Calculated properties

Within HSE06@PBE, Ge8SSe3Te4 (Pm) (+2.4% uniaxial deformation along [010]) is found to have a computed bandgap of 0.76 eV. TiPt2CoSi4 (Pm) (+0.75% uniaxial deformation along [010]) was studied in DFT (PBE), where its mean atomic volume equals 14.7 Å3/atom. Within DFT (PBEsol), tetragonal Mo2B (biaxially strained by -1% in the (001) plane) is found to have a D(E) averaged from about 0.2 eV below to about 0.2 eV above E_F of 0.677 states/eV per atom, a strain-induced change in total energy of 4.153 meV per atom and a mean in-plane stress (negative in compression) of -5.283 GPa. Within DFT (PBEsol), RbN2 (I4/mmm) (biaxially strained by -0.75% in the (100) plane) is found to have a mean atomic volume of 20.8 Å3/atom. Experimentally, unstrained YRh (Pm-3m) has a volume of 19.77 Å³/atom (diffraction). Within revPBE, B2 YRh (Pm-3m) (-0.75% uniaxial strain along [001]) is found to have a mean atomic volume of 20.6 Å3/atom. β-Nb2N was studied in optB88-vdW, where its D(E) averaged from about 0.2 eV below to about 0.2 eV above E_F equals 0.391 states/eV per atom. Within PBE+U, K2MgCoF6 (P4/mmm) is found to have a magnetization M of 0.00 Bohr magnetons per atom. In the lab, CdTe (F-43m) shows a volume of 34.01 Å³/atom (diffraction). Within MACE-MPA-0 (machine-learned potential), CdTe (P63/mmc) is found to have a mean atomic volume of 29.1 Å3/atom. LuIn2AlO6 (R3) was studied in DFT (PBEsol), where its second-order elastic constant C44 equals 71.69 GPa, its ν_VRH equals 0.308, its longitudinal sound speed in the polycrystalline material equals 6.002 km/s, its transverse sound velocity v_t of the polycrystalline aggregate equals 3.160 km/s and its Debye temperature from elastic wave velocities equals 463.8 K. Within DFT-LDA, NbW3S8 (P63/mmc) (remark: doubtful: it includes the strain energy of another functional's geometry) is found to have a total energy with respect to the Pmm2-ordered phase of -5.324 meV per atom. Fe2ScIn3S8 (R-3m) was studied in r2SCAN meta-GGA, where its magnetization M equals 0.57 Bohr magnetons per atom. As measured, InN (F-43m) has a = 4.98 Å (3C, 298 K) and a density of 6.97 g/cm³ (cubic, X-ray). InN (F-43m) was studied in DFT (PBEsol), where its unit-cell edge length a equals 4.980 angstrom, its density ρ equals 6.930 g/cc, its avg. NN distance r_NN equals 2.156 angstrom, its shortest In–X distance (X in the first shell) equals 2.156 angstrom and its largest In–ligand distance in the first coordination shell equals 2.156 angstrom. AuGaCl4 (C2/m) was studied in PBE+D3(BJ), where its computed bandgap equals 1.00 eV. Within DFT (PBE), HfS2 (P2_1/c) is found to have a total energy with respect to the P42/nmc structure of -176.1 meV per atom. In experiments on unstrained LaAlO3 (R-3c), the band gap is 5.6 eV (single crystal, optical measurement). Within rVV10, LaAlO3 (Imma) (shear strain of +3.38% between the [100] and [010] directions) is found to have a computed bandgap of 4.02 eV. In5Al3P4As4 (Cm) was studied in PBE+D3(BJ), where its harmonic mean of the directional hole effective masses equals 0.146 m₀.